DFT results

compound, space group, case, functional, remark, calculated band-gap energy [eV], measured
GaAl3P2AsSb, "Pmm2, no. 25", -, HISS, -, 1.48, -
Zr3Se4Te2, "P-3m1, no. 164", -, DFT-r2SCAN, -, 0.00, -
PdGeS4, P2/m, at 8 GPa, DFT-HSE06, -, 0.00, -
GaNiPtHf, "F-43m, no. 216", -, DFT (LDA), -, 0.00, -
BeZnGe2Sb3P, P1, on the lattice of BeZnSi2Sb3P, DFT-r2SCAN, -, 0.36, -
GaCuMgSr, "R3m, no. 160", -, HSE12, -, 0.00, -
LiH4WNS4, I-4, -, evGW0@r2SCAN, -, 3.99, -
TiSi4C5, "I-4, no. 82", -, BLYP, -, 2.07, -
ZnTi2Sb3, "P-4m2, no. 115", -, PBEsol+DMFT, -, 0.00, -
Al2MgB6, "P6/mmm, no. 191", -, HSE12s+SOC, -, 0.00, -
Cd2Zn2STe3, "C2, no. 5", -, rMS-RPBEl, -, 1.05, -
W2MoNb2Al, "C2/m, no. 12", -, HSEsol, -, 0.00, -
AlTiB4, "P6/mmm, no. 191", superlattice period 1 + 1, PBEsol+DMFT, -, 0.00, -
InGa2N2As, P3m1, +3.6% biaxial strain in the (10-10) plane, DFT-HSE06, -, 0.00, -
In2Pd3Au, "Amm2, no. 38", -, DFT-PBEsol, -, 0.00, -
YBa, "Pmmn, no. 59", -, DFT-r2SCAN, -, 0.00, -
Zr3Ta2HfN6, "P-6m2, no. 187", -, HISS, -, 0.00, -
AgLi3Sr2Ba2As4, "Imm2, no. 44", -, RS-DDH+SOC, -, 1.26, -
Ir2CoScB2, "Cccm, no. 66", +2% (010) biaxial strain, BLYP, -, 0.00, -
ZrCu4S4, "I-42m, no. 121", +0.8% (110) biaxial strain, DFT-HSE06, -, 2.86, -
BiRb2IO6, "Fm-3m, no. 225", -, PBE0, "doubtful: the k-points may have missed a band edge, or a crossing of bands", 3.48, -
Mo3TaSe7Te, "P3m1, no. 156", external pressure of 1.5 GPa, optB86b-vdW, -, 0.00, -
CaIrO3-type magnesium metagermanate, -, +1.5% strain applied along the [010] axis, r2SCAN50, -, 8.26, "unstrained MgGeO3 (Pbca): optical gap = 5.68 eV (polycrystal, 295 K, diffuse reflectance)"
NiCo4Sc5, "P4/mmm, no. 123", -, DFT-HSE06, -, 0.00, -